compound & space group & system & measured & theory & theoretical smallest direct gap [eV] \\
\hline
HfZrO4 & Pmmn & +0.75% biaxial strain in the (001) plane & - & GLLB-SC & 7.284 \\
AlTaCl8 & P2 & - & - & PBE & 2.676 \\
PbCdS2 & Cm, monoclinic & under uniaxial strain of -2.25% in the [001] direction, other dimensions fixed & - & PBEsol & 1.385 \\
LaTiTaO6 & P312, trigonal & - & - & r2SCAN & 3.968 \\
Sn2OF2 & C2/m & -0.75% uniaxial strain along [001] & - & LDA & 2.496 \\
YLuSi2O7 & C2 & - & - & PBE0@PBE & 7.415 \\
MgZn2O3 & P3m1, trigonal & under 2 GPa & MgZn2O3 (alloy, P63mc): band gap 3.99 eV (film, optical transmission) & vdW-DF-cx & 1.404 \\
Zr2GeSiO8 & I-4 & +2.4% uniaxial strain along [110] & - & HSE06@PBE & 6.031 \\
MgZnHgTe3 & Imm2, orthorhombic & +1% (001) biaxial strain & - & r2SCAN & 1.102 \\
ScCdInO4 & R3m, rhombohedral & under 5 GPa & - & LDA & 1.418 \\
Tl3GeF7 & P4/mbm, tetragonal & -1.6% (001) biaxial strain & - & r2SCAN & 3.932 \\
ordered Ga0.75Al0.25As & P3m1, trigonal & ε_[0001] = +2.4%, uniaxial & Ga0.75Al0.25As (alloy, F-43m): band gap 1.81 eV (film, 300 K, direct, reflectivity) & r2SCAN+D3(BJ) & 0.986 \\
wurtzite GaN & P63mc & +1% biaxial strain in the (0001) plane & unstrained GaN (wurtzite, P63mc): band gap 3.51 eV (2 K) & HSE06+D3(BJ) & 2.858 \\
SnSiO4 & Pnc2 & +3.38% shear strain between [001] and [010] & - & PBE0 & 4.647 \\
InAlO3 & R-3c & on the lattice of YAlO3 & - & PBE0@PBE & 4.146 \\
InHF2 & P4/mmm, tetragonal & same cell size and shape as ScHF2 & - & PBEsol & 2.255 \\
hexagonal lanthanum oxysulfide & - & +2.4% (11-20) biaxial strain & - & HSE06@PBE & 4.587 \\
Sr2H2ClBr & P4mm, tetragonal & +2.25% [110]/[001] shear strain & - & PBE & 3.835 \\
LaAlO3 & Imma & +2.25% shear strain between [100] and [010] & unstrained LaAlO3 (perovskite, R-3c): band gap 5.6 eV & LDA (VWN) & 3.886 \\
W2S3Se & - & sheet, -1.5% uniaxial strain along a shortest lattice vector & - & HSE06@PBE & 2.424 \\
MgLu2S4 & I-42d & - & - & PBEsol & 2.297 \\
ordered In0.5Ga1.5O3 & R3, rhombohedral & under uniaxial strain of -2.25% in the [0001] direction, other dimensions fixed & In0.5Ga1.5O3 (alloy, monoclinic beta-Ga2O3 type (dominant), C2/m): band gap 4.55 eV (film) & HSE06@PBE & 4.111 \\
indium monotelluride (InTe) & - & 2D form & - & rSCAN & 1.852 \\
ordered Sn0.2Si0.8C & P3m1, trigonal & -0.75% (0001) biaxial strain & - & HSE06@PBE & 3.378 \\